compound	space group	functional	result	lab value
Bi2Te3	Immm	r2SCAN+rVV10	rigidity modulus 18 GPa; modulus of elasticity 46 GPa	Bi2Te3 (R-3m): shear modulus 18 GPa (polycrystal, 300 K, resonant ultrasound), Young's modulus 47 GPa (polycrystal, 300 K, resonant ultrasound)
tetragonal Ga₂LaRh₂ (101)	P4/nmm, tetragonal	DFT (r2SCAN)	vacuum work function 3.2 eV	-